Computed values

With HSE06, we obtain for the (101) surface of Ruddlesden-Popper Sr3Fe2O6 [I4/mmm] (3.7 Å film) (remark: not the ground state) a calculated electronic band gap of 3.49 eV.
With HISS, we obtain for orthorhombic Ba3GeO [Pnma, no. 62] a calculated electronic band gap of 0.72 eV. As measured, Ba3GeO (Pnma) has a band gap of 0.58 eV (orthorhombic inverse perovskite, ceramic, 300 K, diffuse reflectance).
With LDA, we obtain for Ga substituting for Ge in Y2CdGe2 [P4/mbm] (1 in 12) a DOS within ~0.4 eV of E_F of 0.363 states/eV per atom.
Calculations on a neutral vacant selenium site (Va_Se) (site 2 of 4) in monoclinic Mo4SSe4Te3 [Cm, no. 8] (supercell of 24 atoms) with r²SCAN (remark: doubtful) yield a total magnetization of the cell of 0.125 μB and a largest local magnetic moment (spin contribution) of 0.163 μB.
Calculations on tetragonal W5Mo4 [I4/mmm, no. 139] with PET-OMat-S (machine-learned potential) yield an atomic volume of 16.0 Å³ per atom.
Calculations on monoclinic CoTeI [P21/m, no. 11] with HSE06 yield a calculated direct band gap of 1.418 eV and a direction-averaged hole mass m_h (harmonic mean) of 0.918 mₑ.
Calculations on Os substituting for Fe (next to 8 Al) in Fe4GaAl3 [Pmmm] (1 in 16) with SOGGA (remark: doubtful: it includes the strain energy of another functional's geometry) yield a substitution energy E_sub of 0.17 eV.
Calculations on cubic NaPbIrH6 [F-43m, no. 216] with SCAN yield an electron effective mass of 0.50 mₑ.
With r2SCAN+D3(BJ), we obtain for a 2D sheet of gamma-InSe [R3m, no. 160] (1 layer thick) a calculated direct band gap of 2.096 eV. Measurements on bulk InSe (rhombohedral, R3m) find a smallest direct gap of 1.35 eV.
Calculations on Ca3Ag3PSb2 [P-62m] with PET-OMat-S (machine-learned potential) yield an E_form of -0.68 eV/atom.
With r2SCAN+D3(BJ), we obtain for a 2D sheet of triclinic Bi3Sb3S2Te7 [P1, no. 1] (1 layer thick) an electron effective mass of 0.23 mₑ.
Calculations on bismuth at the silicon position (Bi_Si) (next to 3 Ge and 1 Sn) in trigonal Sn5Ge4Si3 [P3m1, no. 156] (substitution level 1/9) with r2SCAN+rVV10 (remark: doubtful: the moment doesn't fit the electron count, so bands are partly filled on this k-mesh) yield a total magnetization of the cell of 0.556 μB and a largest local magnetic moment (spin contribution) of 0.059 μB.
Calculations on germanium at the tin position (Ge_Sn) in orthorhombic ScAgSnS4 [Imma, no. 74] (substitution level 1/4) with r2SCAN+D3(BJ)-ATM yield a calculated HOMO-LUMO gap of 0.203 eV.
Calculations on orthorhombic RhCu6Ag2 [Imm2, no. 44] with PBEsol yield an atomic volume of 12.8 Å³ per atom.
With HSE06, we obtain for a neutral vacant palladium site (Va_Pd) (next to 3 Cu, 2 In and 7 Pd) in monoclinic Pd4CuIn [C2/m, no. 12] (supercell of 36 atoms) a DOS within ~0.4 eV of E_F of 0.284 states/eV per atom.
With r²SCAN, we obtain for the (11-20) surface plane of trigonal NaLiZnTe2 [P3m1, no. 156] (slab thickness = 13.3 Å) a calculated electronic band gap of 2.09 eV.
With MS-PBEl, we obtain for a neutral niobium-on-hafnium antisite defect (Nb_Hf) in trigonal HfNbMo2N4 [P3m1, no. 156] (32-atom cell, chemical potentials of the pure elements) (remark: doubtful: it includes the strain energy of another functional's geometry) an E_form of 0.86 eV.
Calculations on a neutral osmium-on-lithium antisite defect (Os_Li) (6-fold site) in rhombohedral Li4OsH6 [R-3c, no. 167] (44-atom cell, chemical potentials of the pure elements) with HSE06 (remark: doubtful: it includes the strain energy of another functional's geometry) yield an E_form of 4.38 eV.
With PBEsol, we obtain for a neutral Zr interstitial in Hf3ZrO8 [Pmm2] (24-atom cell) a calculated largest energy gap near the Fermi level of 1.712 eV and a calculated HOMO-LUMO gap of 0.921 eV.
With PBEsol, we obtain for monoclinic K4Pt2Te3Se [Cm, no. 8] (remark: doubtful) an electron effective mass of 0.39 mₑ.
Calculations on the (100) surface plane of tetragonal LaRhNiSi2 [P4/nmm, no. 129] (slab thickness = 6.1 Å) with r²SCAN yield a DOS within ~0.2 eV of E_F of 0.883 states/eV per atom.
Calculations on the (101) surface of TiNiCu2 [P4/nmm] (8.8 Å film) with r²SCAN yield a surface formation energy of 2.38 J/m².
Calculations on the (110) surface plane of tetragonal ordered Ba0.25Sr0.75S [P4/mmm, no. 123] (slab thickness = 6.1 Å) with PET-MAD-S 1.6+D3(BJ) (machine-learned potential) yield a surface formation energy of 0.52 J/m².
With PET-MAD-S 1.6 (machine-learned potential), we obtain for a neutral Sn vacancy (site 1 of 2) in Sn2Si6C7Ge [R3m] (48-atom cell, from the pure elements) an E_form of 4.93 eV.
With HSE06, we obtain for sodium at the lead position (Na_Pb) (site 1 of 3) in trigonal Pb6Se5Te [P-3m1, no. 164] (substitution level 1/18) a calculated largest energy gap near the Fermi level of 1.008 eV and a calculated HOMO-LUMO gap of 0.000 eV.
Calculations on a neutral native selenium interstitial (Se_i) in triclinic MgZn7S4Se4 [P1, no. 1] (32-atom cell, chemical potentials of the pure elements) with r2SCAN+D3(BJ) (remark: doubtful: it includes the strain energy of another functional's geometry) yield an E_form of 1.90 eV.
Calculations on tetragonal Ru2CuAl3 [P4/mmm, no. 123] with PET-OMat-S (machine-learned potential) yield an atomic volume of 13.5 Å³ per atom.
Calculations on chromium at the molybdenum position (Cr_Mo) in rhombohedral WMoS2Te2 [R3m, no. 160] (substitution level 1/4) with PBEsol (remark: doubtful: it includes the strain energy of another functional's geometry) yield a substitution energy E_sub of 0.74 eV.
With r²SCAN, we obtain for germanium at the arsenic position (Ge_As) in cubic ordered Al0.25In0.75As [P-43m, no. 215] (substitution level 1/16) an a-axis lattice constant of 5.998 Å, an average distance from the impurity site to the 4 nearest atoms of 2.566 Å and a volumetric strain based on volume per atom of 0.179 %.
Calculations on rhombohedral CaGe2P2 [R-3m, no. 166] with r2SCAN+rVV10 yield an atomic volume of 20.4 Å³ per atom.
With r²SCAN, we obtain for rhombohedral Al7PAs6 [R3m, no. 160] an a-axis lattice constant of 3.993 Å and a unit-cell parameter c of 68.46 Å.
With HSE06, we obtain for the (100) surface plane of tetragonal Sc2InN3 [P4/nmm, no. 129] (slab thickness = 9.6 Å) a calculated direct band gap of 0.850 eV.